| Crystal | Space group | Functional | Volume [Å³ per atom] | measured |
|---|---|---|---|---|
| KTaTe2 | P63/mmc | r²SCAN+rVV10 | 27.5 | - |
| Fe2GaAs2 | Pm | r²SCAN | 18.4 | - |
| Mg2GeSe4 | I-42m | r²SCAN+rVV10 | 27.1 | - |
| Ti23MoN25Br12F11 | Pmm2 | r²SCAN+rVV10 | 16.1 | - |
| Ta3WNi4B4 | Pmm2 | r²SCAN | 10.8 | - |
| Po2Te3 | R-3m | r²SCAN+rVV10 | 33.7 | - |
| Zn2GaPN4 | I-4 | r²SCANh | 10.5 | - |
| As2Se3 | R-3 | r²SCAN+rVV10 | 27.4 | As2Se3 (P21/c): volume = 25.62 Å³/atom (diffraction) |
| Ni2FeS3 | Pnma | r²SCAN | 14.3 | - |
| Sc2ZrO5 | Cmcm | r²SCAN | 13.5 | - |
| Sr14Ge11N6 | Pmmn | r²SCAN+rVV10 | 24.2 | - |
| Pd2Cu5Be5 | P4/nmm | PBEsol | 10.3 | - |